Ni-Sn compound Ni5Sn (space group Cmmm, No. 65) / HSE06 / density of states within about 0.4 eV of the Fermi energy 0.304 states/eV per atom / degree of spin polarisation around EF -13.39 % / largest on-site spin moment 0.947 Bohr magnetons
hafnium zirconium gallium nitride Hf5ZrGa3N3 (space group Cm, No. 8) / GAM / density of states within about 0.4 eV of the Fermi energy 0.341 states/eV per atom / ΔE_mix vs. R3m Hf2GaN and R3m Zr2GaN 0.326 meV per atom
Mg4NbSO4 (space group I4/m, No. 87) / r2SCAN / density of states within about 0.4 eV of the Fermi energy 0.361 states/eV per atom / Γ-point frequency of the computational cell's topmost phonon branch 583.8 cm^-1 / ΔE_mix vs. I4/m Mg4NbO5 and I4/m Mg4NbS5 121.5 meV per atom
TaW2MoSi8 (space group Cmmm) / PBEsol / density of states within about 0.4 eV of the Fermi energy 0.208 states/eV per atom / Hill shear modulus 178.0 GPa / VRH-averaged elastic modulus E 419.8 GPa / ν_VRH 0.180 / isotropic aggregate VP 7.172 km/s / speed of sound (shear waves, polycrystal) 4.482 km/s
gallium phosphide GaP2 (space group Pa-3, No. 205) / r2SCAN-L (remark: doubtful) / density of states within about 0.4 eV of the Fermi energy 0.426 states/eV per atom
iron monoaluminide (space group Pm-3m, No. 221) / HSE06 (remark: doubtful: the run may have ended in a false, metastable or unconverged electronic or spin state) / density of states within about 0.4 eV of the Fermi energy 0.761 states/eV per atom / degree of spin polarisation around EF -82.36 % / largest on-site spin moment 0.932 Bohr magnetons; vs measured: ordered moment = 0 μB (for Fe)
Cu-Ni-Al compound Cu3NiAl8 (space group Pm-3m, No. 221) / r2SCAN+rVV10 (remark: doubtful) / density of states within about 0.4 eV of the Fermi energy 0.269 states/eV per atom
Ba2ScAsS6 (space group Fm-3m) / vdW-DF2 / density of states within about 0.4 eV of the Fermi energy 0.904 states/eV per atom
La3Bi6SbAs2 (space group C2/m), -1% biaxial strain in the (010) plane / r2SCAN / density of states within about 0.4 eV of the Fermi energy 0.532 states/eV per atom / strain-induced change in total energy 2.090 meV per atom / mean in-plane normal stress in the tension-positive convention -1.161 GPa
Sr-Ru-Ir compound Sr8RuIr3 (space group Pm-3m, No. 221) / LDA / density of states within about 0.4 eV of the Fermi energy 0.673 states/eV per atom
ordered Ta0.5Nb0.5Pt4 (space group P4/m, No. 83) / PBEsol / density of states within about 0.4 eV of the Fermi energy 0.985 states/eV per atom / Hill shear modulus 106.0 GPa / VRH-averaged elastic modulus E 282.8 GPa / Γ-point frequency of the computational cell's topmost phonon branch 194.7 cm^-1 / ΔE_mix vs. I4/m TaPt4 and I4/m NbPt4 -0.367 meV per atom / ν_VRH 0.333
Ni-Pd-In compound Ni3PdIn8 (space group Pm-3m, No. 221) / LDA (VWN) (remark: doubtful) / density of states within about 0.4 eV of the Fermi energy 0.404 states/eV per atom
fluorite-type copper dialuminide (space group Fm-3m, No. 225) / HSE06 / density of states within about 0.4 eV of the Fermi energy 0.250 states/eV per atom / Γ-point frequency of the computational cell's topmost phonon branch 318.6 cm^-1
BaSrCuO2Se (space group I4/mmm, No. 139) / optB88-vdW / density of states within about 0.4 eV of the Fermi energy 0.361 states/eV per atom
titanium gallium nitride TiGaN2 (space group P4/mmm, No. 123) / PBEsol / density of states within about 0.4 eV of the Fermi energy 0.343 states/eV per atom / Hill shear modulus 139.4 GPa / VRH-averaged elastic modulus E 350.1 GPa / Γ-point frequency of the computational cell's topmost phonon branch 580.2 cm^-1 / ν_VRH 0.256 / isotropic aggregate VP 8.206 km/s
Nb-Ta-V compound Nb2TaV3 (space group R-3m, No. 166) / HSE06 / density of states within about 0.4 eV of the Fermi energy 0.960 states/eV per atom / Γ-point frequency of the computational cell's topmost phonon branch 326.3 cm^-1 / ΔE_mix vs. Fd-3m NbV2 and Fd-3m NbTa2 10.59 meV per atom
Fe6BSiGe (space group P-6) / r2SCAN+rVV10 / density of states within about 0.4 eV of the Fermi energy 0.417 states/eV per atom / degree of spin polarisation around EF -59.28 % / largest on-site spin moment 2.506 Bohr magnetons / ΔE_mix vs. P-62m Fe6BGe2 and P-62m Fe6BSi2 -2.156 meV per atom
paramontroseite vanadium dioxide, -1% biaxial strain in the (001) plane / LDA / density of states within about 0.4 eV of the Fermi energy 0.511 states/eV per atom / degree of spin polarisation around EF 81.18 % / largest on-site spin moment 1.110 Bohr magnetons
La-Ir-In compound LaIrIn2 (space group Cmcm, No. 63) / OFR2 / density of states within about 0.4 eV of the Fermi energy 0.507 states/eV per atom
tantalum tin selenide TaSn3Se8 (space group P2/m, No. 10) / LDA / density of states within about 0.4 eV of the Fermi energy 0.243 states/eV per atom
indium gallium nitride In5GaN6 (space group P2/m, No. 10) / PBEsol / density of states within about 0.4 eV of the Fermi energy 0.170 states/eV per atom / Hill shear modulus 89.12 GPa / VRH-averaged elastic modulus E 229.8 GPa / ν_VRH 0.289 / isotropic aggregate VP 5.998 km/s / speed of sound (shear waves, polycrystal) 3.266 km/s
Mg2CdZn3Te6 (space group P3m1) / LDA / density of states within about 0.4 eV of the Fermi energy 0.406 states/eV per atom
Y-Rh compound YRh (space group P21/m, No. 11) / HSE06 / density of states within about 0.4 eV of the Fermi energy 0.294 states/eV per atom / Γ-point frequency of the computational cell's topmost phonon branch 172.0 cm^-1
Ge3BiGaTe6 (space group R3m) / HSE06 / density of states within about 0.4 eV of the Fermi energy 0.250 states/eV per atom